Calculated properties

Calculations on CaF2-type PtGa₂ with PBE yield a bulk modulus of 109 GPa. With PET-OMat-S (machine-learned potential), we obtain for HfGeN₂ in #160 (remark: doubtful: it relaxed to a cell whose proportions differ from the given one's by over 8%) a bulk modulus of 134 GPa. With PBEsol, we obtain for InP (-3% [001] uniaxial strain) a bulk modulus of 69 GPa. Measurements on unstrained InP (zincblende, F-43m) find a bulk modulus of 71.1 GPa (ultrasonic). With GFN1-xTB (tight binding), we obtain for B1 TiC a bulk modulus of 273 GPa. In experiments on TiC (Fm-3m), the bulk modulus is 240 GPa. Calculations on ordered Mo₀.₂₅W₀.₇₅ in #225 with PBEsol yield a bulk modulus of 316 GPa. Calculations on InSb with PBEsol yield a bulk modulus of 43 GPa. In the lab, InSb (F-43m) shows a bulk modulus of 46.6 GPa (300 K, from measured elastic constants). With PBEsol, we obtain for Nb₂RuC in #194 a bulk modulus of 257 GPa. Calculations on TiAgAl₂ in #123 with MACE-MPA-0 (machine-learned potential) yield a bulk modulus of 119 GPa. Calculations on alpha-GeTe in R3m with PBEsol yield a bulk modulus of 44 GPa. In the lab, it shows a bulk modulus of 35 GPa (synchrotron powder XRD in a diamond anvil cell). Calculations on wulfenite (PbMoO₄) with PBEsol yield a bulk modulus of 75 GPa. Experiment gives PbMoO4 (I41/a) a bulk modulus of 64 GPa (scheelite type, high-pressure unit-cell compression). Calculations on MgO with PBEsol yield a bulk modulus of 161 GPa. Measurements on it find a bulk modulus of 163.1 GPa (experimental value quoted from Sinogeikin and Bass). With PBEsol, we obtain for Zr₂CB in #164 a bulk modulus of 200 GPa. Calculations on smithsonite (ZnCO₃) in #167 with PBEsol yield a bulk modulus of 131 GPa. In the lab, ZnCO3 (R-3c) shows a bulk modulus of 124 GPa (compression equation of state). Calculations on TaTiC in #156 with PET-OMAD-S (machine-learned potential) (remark: doubtful: the cell is unstable against strain in DFT) yield a bulk modulus of 180 GPa. Calculations on geikielite (MgTiO3) in R-3 with PBEsol yield a bulk modulus of 175 GPa. As measured, it has a bulk modulus of 161 GPa (single crystal, high-pressure single-crystal X-ray diffraction). With PET-OMAD-S (machine-learned potential), we obtain for SrZnAsF in #129 a bulk modulus of 57 GPa. Calculations on HfZrCAs in #156 with SevenNet-l3i5 (machine-learned potential) (remark: doubtful: it relaxed to a cell whose proportions differ from the given one's by over 8%) yield a bulk modulus of 170 GPa. With PET-MAD-S 1.6 (machine-learned potential), we obtain for ordered Mg₀.₅Zn₀.₅Se in #156 a bulk modulus of 53 GPa. Calculations on B3 BeSe (biaxial ε∥ = -2.25%, (001) plane) with PBEsol yield a bulk modulus of 89 GPa. In experiments on unstrained BeSe (zinc blende (B3), F-43m), the bulk modulus is 92.2 GPa (powder, 300 K). With PBEsol, we obtain for Ru₂AlSi in #123 (superlattice period 1 + 1) a bulk modulus of 249 GPa. With PET-OMAD-S (machine-learned potential), we obtain for Cu3SbTe4 in P-43m a bulk modulus of 48 GPa. Calculations on delafossite CuInO2 in R-3m with PBEsol yield a bulk modulus of 135 GPa. Calculations on Pd3Rh in Pm-3m with PET-OMAD-S (machine-learned potential) yield a bulk modulus of 210 GPa. With PBEsol, we obtain for zinc-blende GaSb in F-43m (+1% biaxial strain in the (110) plane) a bulk modulus of 48 GPa. Measurements on unstrained GaSb (zincblende, F-43m) find a bulk modulus of 57 GPa. With PBEsol, we obtain for trigonal Mg₃Sb₂ (pressurized to 3 GPa) a bulk modulus of 57 GPa. In experiments on Mg3Sb2 (trigonal CaAl2Si2-type, P-3m1) at ambient pressure, the bulk modulus is 38 GPa (300 K, equation of state fit to powder XRD). With PBEsol, we obtain for Hf₂TaC₂N in #156 a bulk modulus of 283 GPa. With PBEsol, we obtain for Hf4SiGe3S4 in I-42m a bulk modulus of 142 GPa. With SevenNet-l3i5 (machine-learned potential), we obtain for Ba₂InVO₆ in #225 a bulk modulus of 137 GPa. Calculations on SrZn₂As₂ in #164 (using the SrZn₂Sb₂ cell parameters) with PET-OMAD-S (machine-learned potential) yield a bulk modulus of 22 GPa. With PET-OMAD-S (machine-learned potential), we obtain for Y₃Ag₂Ir in #164 a bulk modulus of 92 GPa. Calculations on ordered Hg₀.₅Mg₀.₅Se in #160 with PBEsol yield a bulk modulus of 49 GPa. With LDA, we obtain for Na₄HI₃ in #221 a bulk modulus of 21 GPa.